DFT results

Experimentally, bulk MgTe (β, wurtzite, P63mc) has a band gap of 3.49 eV (direct). Calculations on a wurtzite MgTe(10$\bar{1}$0) slab (7.9 Å film) with r²SCAN yield a calculated band gap E$_{g}$ of 3.11 eV.

Calculations on a monoclinic Hf$_{2}$N$_{2}$O(001) slab in C2/c (4.8 Å film) with PBE0@PBE yield a calculated minimum direct energy gap of 2.574 eV.

Calculations on tetragonal La$_{3}$Te$_{2}$S in I4/mmm with r²SCAN yield an elastic constant C$_{33}$ of 114.5 GPa, an elastic constant C$_{44}$ of 17.55 GPa, a highest zone-center phonon frequency of the computed cell of 284.7 1/cm, a Poisson's ratio (Voigt–Reuss–Hill average) of 0.291, a longitudinal sound velocity v$_{l}$ (polycrystalline) of 4.016 km/s and a transverse wave speed c$_{T}$ in a polycrystalline solid of 2.180 km/s.

As measured, GaZnInO4 (R-3m) has a band gap of 3.27 eV (powder, optical gap). Calculations on rhombohedral GaZnInO$_{4}$ in R3m with r2SCAN+D3(BJ) yield a calculated widest gap in the density of states around E$_{F}$ of 1.798 eV and a calculated electronic gap between occupied and empty levels of 1.798 eV.

With DFT-LDA, we obtain for neutral V$_{\mathrm{P}}$ (site 1 of 6) in trigonal InGa$_{3}$B$_{2}$P$_{6}$ in P3m1 (36-atom cell, from the pure elements) (remark: doubtful: it includes the strain energy of another functional's geometry) a formation energy of 2.76 eV.

With PBE+D3(BJ), we obtain for monoclinic ordered Sb$_{2}$Se$_{0.25}$S$_{2.75}$ in Pm a calculated band gap E$_{g}$ of 1.11 eV.

With MACE-MPA-0 (machine-learned potential), we obtain for a monoclinic IrPd$_{3}$(010) slab in P2$_{1}$/m (5.8 Å film) a surface energy of 1.86 J/m2.

With r2SCAN+rVV10, we obtain for tetragonal Ca$_{2}$Cu$_{6}$P$_{5}$ in I4/mmm a density of states within about 0.4 eV of the Fermi energy of 0.189 states/eV per atom.